| Compound | Symmetry | expt. | Theory | Average volume per atom [Å3/atom] |
|---|---|---|---|---|
| Co2NiGa4 | I4/mmm | - | r2SCAN | 13.1 |
| Ti3VGe2C2 | P3m1 | - | r2SCAN | 12.9 |
| Eu3Au | Pnma | - | r2SCAN | 34.4 |
| NiCu5 | C2/m | - | r2SCAN | 11.2 |
| Nb2Ga3Ge | C2/m | - | r2SCAN | 17.0 |
| Pb2HfS4 | Pbam | - | r²SCAN+rVV10 | 24.5 |
| Ca3MgCu3 | P21/m | - | r2SCAN | 25.0 |
| Sc2Ni3Ru | P6_3/mmc | - | r2SCAN | 14.1 |
| KScHBP2O9 | P-1 | volume = 11.97 Å³/atom (295 K, diffraction) | r2SCAN | 12.0 |
| Sr2Mo2N5 | Pmm2 | - | r2SCAN | 15.4 |
| V5As3 | I4/mcm | - | r2SCAN | 13.9 |
| Li2Pb3PuS6 | C2/m | - | r2SCAN | 23.6 |
| Sc3Ni2Si4 | C2/m | - | r2SCAN | 15.4 |
| CaAuGa3 | I4mm | - | r2SCAN | 19.8 |
| C22H20Ag2F6N4O6S2 | P-1 | - | r²SCAN+rVV10 | 10.1 |
| LiAgSiF6 | P-31c | - | r2SCAN | 12.3 |